We ran RPBE on orthorhombic MgPd$_{8}$Sb$_{2}$ in #71 and found that its RPBE adsorption energy of H is -0.39 eV and its RPBE adsorption energy of S is -0.91 eV.
When NiCu2Be2Ga in I4/mmm is calculated with DFT (r2SCAN), the crystal density is 7.05 g/cm3, the energy above the lowest-energy combination of other phases is 52 meV per atom, the cohesion energy is 4.01 eV per atom and the Fermi-level density of states is 0.29 per eV per atom.
We ran hybrid DFT (HSE06) on monoclinic yttrium oxycarbonate (Y$_{2}$O$_{2}$(CO$_{3}$)) in #15 and found that its calculated smallest direct gap is 6.16 eV.
We ran r2SCAN+rVV10 on orthorhombic Cs$_{4}$RbBiNbO$_{3}$ in #29 and found that its modulus of rigidity (G) is 4 GPa and its Young's modulus of elasticity is 11 GPa.
When Sr2YS3 in P63/mmc is calculated with r2SCAN+rVV10, the formation energy is -2.36 eV per atom.
We ran DFT (r2SCAN) on the (1$\bar{1}$1) surface plane of triclinic Zn$_{8}$Ga$_{4}$TaSb$_{3}$N$_{16}$ in #1 (remark: may be polar) and found that its surface energy σ is 1.39 J/m².
When SmP3O9 in C2221 is calculated with r2SCAN+rVV10 (remark: 4f moments left out), the magnetic moment is 0.00 μ_B/atom.
We ran r2SCAN+rVV10, harmonic on Cs10Si4Te3 in R3m and found that its r2SCAN-calculated lowest optical vibrational frequency at Γ (minus sign for imaginary modes) is 24 cm⁻¹, its highest Γ-point phonon frequency without LO-TO splitting (r2SCAN) is 508 cm⁻¹, its DFT (r2SCAN) frequency of the lowest-lying period-doubling lattice mode (imaginary taken as negative) is 17 cm⁻¹, its frequency of the most unstable phonon mode from r2SCAN (negative, or 0 if all modes are stable) is 0 cm⁻¹, its highest phonon frequency calculated with r2SCAN is 508 cm⁻¹ and its first moment of the normalized r2SCAN phonon density of states is 98 cm⁻¹.
When the (101) surface of Rb6Cr2Se7 in C2 is calculated with r2SCAN+rVV10 (remark: may be polar), the surface energy σ is 0.29 J/m².
We ran DFT (r2SCAN) on hexagonal NiAu$_{2}$Pb$_{3}$Bi$_{3}$ in #189 and found that its average volume per atom is 25.2 Å³/atom.
We ran r2SCAN+U on trigonal CaMnTeO$_{6}$ in #149 and found that its formation energy is -2.05 eV per atom.
We ran HSEsol on monoclinic TlIn$_{18}$Sb$_{5}$S$_{36}$ in #6 and found that its calculated energy gap including spin-orbit interaction is 1.93 eV, its crystal density is 4.64 g/cm3 and its energy above the lowest-energy combination of other phases is 68 meV per atom.
When monoclinic Sc$_{2}$Hf$_{5}$Nb$_{3}$C$_{10}$ in #11 is calculated with DFT (r2SCAN), the magnetic moment is 0.00 μ_B/atom.
We ran HSEsol on monoclinic Al$_{2}$GeO$_{5}$ in #15 and found that its calculated smallest direct gap is 6.45 eV, its calculated energy gap including spin-orbit interaction is 6.43 eV, its crystal density is 4.86 g/cm3 and its energy above the lowest-energy combination of other phases is 20 meV per atom.
We ran DFT (r2SCAN) on nickeline (nickel arsenide) and found that its crystal density is 7.87 g/cm3, its cohesion energy is 4.05 eV per atom and its Fermi-level density of states is 0.464 per eV per atom. When NiAs (P63/mmc) is measured, the density is 7.78 g/cm³.
When rhombohedral MoB$_{6}$O$_{12}$ in #148 is calculated with r2SCAN, with faces that a learned potential relaxed and DFT didn't, the formation energy of a 5 nm nanoparticle from MLIP-relaxed slabs (no DFT relaxation) is -2.320 eV per atom.
We ran DFT (r2SCAN) on tetragonal W$_{10}$Ge$_{10}$Si$_{9}$ in #81 and found that its formation energy is -0.07 eV per atom.
When rhombohedral Hf$_{3}$BN in #166 is calculated with DFT (r2SCAN), the magnetic moment is 0.00 μ_B/atom.
When monoclinic molybdenum disulfide (MoS$_{2}$) in #12 is calculated with r2SCAN+D4, the modulus of rigidity (G) is 32 GPa and the Young's modulus of elasticity is 80 GPa. In the lab, MoS2 (phase not stated) shows a Young's modulus of 270 GPa (single and few-layer).
When SrSi4O9 in P21 is calculated with hybrid DFT (HSE06), the calculated smallest direct gap is 6.66 eV.
We ran hybrid DFT (HSE06) on monoclinic HfZrO$_{2}$S$_{2}$ in #4 and found that its calculated smallest direct gap is 4.36 eV.
When trigonal HfZr$_{3}$N$_{2}$ in #164 is calculated with DFT (r2SCAN), the bulk modulus is 161 GPa.
When rhombohedral PtTe in #166 is calculated with r2SCAN+rVV10, the average volume per atom is 23.8 Å³/atom. Experimentally, PtTe (R-3m) has a volume of 22.65 Å³/atom (diffraction).
We ran hybrid DFT (HSE06) on tetragonal Ca$_{5}$Al$_{6}$V$_{4}$O$_{24}$ in #98 and found that its average volume per atom is 11.4 Å³/atom.
We ran hybrid DFT (HSE06) on N-niobium pentoxide and found that its calculated smallest direct gap is 3.61 eV, its calculated energy gap including spin-orbit interaction is 3.19 eV, its crystal density is 4.51 g/cm3 and its energy above the lowest-energy combination of other phases is -76 meV per atom. In the lab, Nb2O5 (amorphous) shows a band gap of 3.4 eV. In the lab, Nb2O5 (orthorhombic, Pbam) shows a band gap of 3.5 eV. In the lab, Nb2O5 (phase not stated) shows a density of 4.47 g/cm³ (theoretical (fully dense)).
When cubic lithium bismuthide (Li$_{3}$Bi) in #221 is calculated with hybrid DFT (HSE06), the calculated smallest direct gap is 2.27 eV, the calculated energy gap including spin-orbit interaction is 1.55 eV, the crystal density is 2.44 g/cm3 and the energy above the lowest-energy combination of other phases is 275 meV per atom. When Li3Bi (Fm-3m) is measured, the band gap is 0.7 eV (thermal gap) and the density is 5.03 g/cm³ (X-ray density).
We ran DFT (r2SCAN) on tetragonal CsLaCo$_{2}$Ni$_{2}$As$_{4}$ in #115 and found that its magnetic moment is 0.00 μ_B/atom.
When LaAg2Cd8Tl in I41/amd is calculated with DFT (r2SCAN), the crystal density is 9.06 g/cm3, the energy above the lowest-energy combination of other phases is 32 meV per atom, the cohesion energy is 1.87 eV per atom and the Fermi-level density of states is 0.26 per eV per atom.
When orthorhombic AcRh in #63 is calculated with DFT (r2SCAN), the crystal density is 10.55 g/cm3, the energy above the lowest-energy combination of other phases is 51 meV per atom, the cohesion energy is 5.17 eV per atom and the Fermi-level density of states is 0.35 per eV per atom.
When hexagonal silicon carbide (SiC) in #187 is calculated with DFT (r2SCAN), the bulk modulus is 221 GPa. In experiments on SiC (phase not stated), the bulk modulus is 226 GPa (ceramic, ultrasonic pulse-echo).
When the point defect $\mathrm{Be_{Al}}$ in rhombohedral ZnAlON in #155 is calculated with derived from HSE06, and from the study of a defect (r2SCAN, against HSE06's band edges, with one trapped carrier's self-interaction removed), the impurity acceptor level depth, measured from the closest band edge is 1.19 eV.
We ran r2SCAN+U on YAl7Cr8Sb8O48 in Cmm2 (remark: the magnetic order is undecided) and found that its maximum magnetic moment on an individual atom is 1.80 μB, its saturation magnetization is 0.25 T and its energy gain of the FM state over the most stable alternative spin configuration is -1 meV per magnetic atom.